formula, symmetry, system, functional, volume [Å³ per atom], experimental value
Fe1 Nb5, P4/mmm, biaxially strained by -0.8% in the (001) plane, MACE-MPA-0 (machine-learned potential), 17, -
P5 Ti4, I4/m, -, r2SCAN+SOC, 17, -
As2 Ca1 Cd2, P3̄m1, -, LDA, 23, volume = 23.99 Å³/atom (diffraction)
Fr1 Sc1 Se2, R3̄m, -, HSE06, 30, -